First-principles data

Crystal	Symmetry	Functional	Volume per atom [Å^3/atom]	measured
HfIn4C4	P-3m1	DFT-r2SCAN	15.8	-
SrV2O6	C2/c	r2SCAN+U	17.7	SrV2O6 (Pnma): volume = 12.49 Å³/atom (diffraction)
PrZnSbO	P4/nmm	DFT-r2SCAN	21.2	-
Sr4N2Cl5	Immm	vdW-DF3-opt2	24.2	-
YRuB2	Pnma	DFT-r2SCAN	12.4	-
LaPtAl4	Pmma	DFT-r2SCAN	19.4	-
SrMgIn3	I-4m2	DFT-r2SCAN	28.0	-
LiPF6	R-3	r2SCAN+rVV10	10.2	-
FeAl5	I4/mcm	DFT-r2SCAN	15.7	-
Na2ZnGeO4	P2/m	DFT-r2SCAN	10.3	Na2ZnGeO4 (Pc): volume = 13.26 Å³/atom (diffraction)
K2Zn3GeP4	C222	r2SCAN+rVV10	21.5	-
sulvanite-type Cu3TaTe4	-	r2SCAN+rVV10	25.8	-
MgO	F-43m	r2SCAN+rVV10	11.8	MgO (Fm-3m): volume = 9.33 Å³/atom (diffraction)
Ag2TeS2	C2/m	r2SCAN+rVV10	21.7	-
NiGeS	Pca21	DFT-r2SCAN	14.8	-
LaSeF	P63/mmc	DFT-r2SCAN	21.2	-
Mg2TeO5	C2/c	DFT-HSE06	11.1	-
InZr3N2	P63/mmc	DFT-r2SCAN	15.6	-
Ca3V2O8	C2/m	r2SCAN+rVV10	12.7	-
NdCo2Ge2	I4/mmm	r2SCAN+rVV10	16.5	-
SrCa2O3	P-3m1	DFT-r2SCAN	14.8	-
DyNi2Ga	Pna21	DFT-r2SCAN	15.6	-
BaGeSi3O9	P-6c2	DFT-r2SCAN	12.9	-
BaPtZn2	Cmcm	DFT-r2SCAN	23.4	-
La3Au4Si4	Immm	r2SCAN+rVV10	21.4	-
NdFe2Al	Pmma	DFT-r2SCAN	18.4	-
Ga3AlN4	Pmn21	DFT-HSE06	11.1	-
SrBAsO5	P31	DFT-HSE06	12.6	-
Y4Mg3Rh2	P2/m	r2SCAN+rVV10	24.6	-
Sc5MgIn2	P4/mmm	DFT-r2SCAN	22.9	-
SrGa2S4	Fddd	r2SCANh	23.6	-
Sr5Ga2	C2/c	DFT-r2SCAN	40.6	-